Calculated properties

Calculations on In5ZnS8 (space group F-43m) with r2SCAN+rVV10 yield an average volume per atom of 22 Å³ per atom.
With r2SCAN, we obtain for Pt6La5 (space group Cmmm) an average volume per atom of 25 Å³ per atom.
Calculations on ordered Cd0.8Zn0.2Te (space group I-4) with HSE06 yield an average volume per atom of 34 Å³ per atom.
Calculations on K3CuC4N4 (space group R3c) with r2SCAN+rVV10 yield an average volume per atom of 18 Å³ per atom.
Calculations on Cu6YO8Cl (space group Fm-3m) with r2SCAN yield an average volume per atom of 12 Å³ per atom.
With r2SCAN, we obtain for Zr3CoSi3 (space group C2/m) an average volume per atom of 16 Å³ per atom.
Calculations on Be2Pd (space group Fddd) with r2SCAN yield an average volume per atom of 10 Å³ per atom.
Calculations on AgNa3 (space group Pmmn) with r2SCAN yield an average volume per atom of 27 Å³ per atom.
Calculations on Al3ZnZr2 (space group P63/mmc) with LDA yield an average volume per atom of 17 Å³ per atom.
Calculations on TiLiRbF6 (space group P312) with r2SCAN yield an average volume per atom of 16 Å³ per atom.
With r2SCAN, we obtain for PaRu2 (space group Cmmm) an average volume per atom of 17 Å³ per atom.
Calculations on Zr4Sr3BaO12 (space group Pm) with r2SCAN yield an average volume per atom of 14 Å³ per atom.
Calculations on SrN6 (space group Fddd) with r2SCANh yield an average volume per atom of 15 Å³ per atom.
Calculations on W2Pr2C3 (space group C2/m) with r2SCAN yield an average volume per atom of 16 Å³ per atom.
Calculations on Ni3ZrGe2 (space group Pnma) with r2SCAN yield an average volume per atom of 14 Å³ per atom.
Calculations on Ta2Pd3Se8 (space group Pbam) with r2SCAN+rVV10 yield an average volume per atom of 22 Å³ per atom.
With r2SCAN0, we obtain for YRb3F6 (space group I4/mmm) an average volume per atom of 23 Å³ per atom. In the lab, it shows a volume of 20.16 Å³/atom (diffraction).
With r2SCAN, we obtain for BeZr2As (space group P21/m) an average volume per atom of 17 Å³ per atom.
Calculations on ScAsTe (space group Pnma) with r2SCAN yield an average volume per atom of 22 Å³ per atom.
Calculations on CaBi2 (space group C2/m) with r2SCAN+rVV10 yield an average volume per atom of 32 Å³ per atom. As measured, CaBi2 (Cmcm) has a volume of 30.82 Å³/atom (diffraction).
Calculations on In5La3O12 (space group Ia-3d) with r2SCAN+rVV10 yield an average volume per atom of 15 Å³ per atom.
With r2SCAN, we obtain for CoY3 (space group Pnma) an average volume per atom of 26 Å³ per atom.
Calculations on AlPdLi2 (space group F-43m) with r2SCAN yield an average volume per atom of 14 Å³ per atom. In the lab, it shows a volume of 13.72 Å³/atom (diffraction).
With r2SCAN, we obtain for Sc2SiTe (space group R-3m) an average volume per atom of 23 Å³ per atom.
Calculations on ordered W0.5Mo0.5O2 (space group P21/c) with r2SCAN+U yield an average volume per atom of 12 Å³ per atom.
With r2SCAN+rVV10, we obtain for Pd5Se8 (space group F-43m) an average volume per atom of 22 Å³ per atom.
Calculations on MoTa4C4 (space group P3m1) with r2SCAN yield an average volume per atom of 12 Å³ per atom.
Calculations on In2C4As2N2H16S7 (space group C2/c) with r2SCAN+rVV10 yield an average volume per atom of 14 Å³ per atom.
Calculations on In3YN4 (space group Cm) with HSE06 yield an average volume per atom of 16 Å³ per atom.
With r2SCAN, we obtain for Zn16Cu7Zr6 (space group Fm-3m) an average volume per atom of 15 Å³ per atom.
With r2SCAN+U, we obtain for Mn3CrP4O16 (space group Pm) an average volume per atom of 11 Å³ per atom.
Calculations on InMg2CuS4 (space group I-42m) with r2SCAN yield an average volume per atom of 22 Å³ per atom.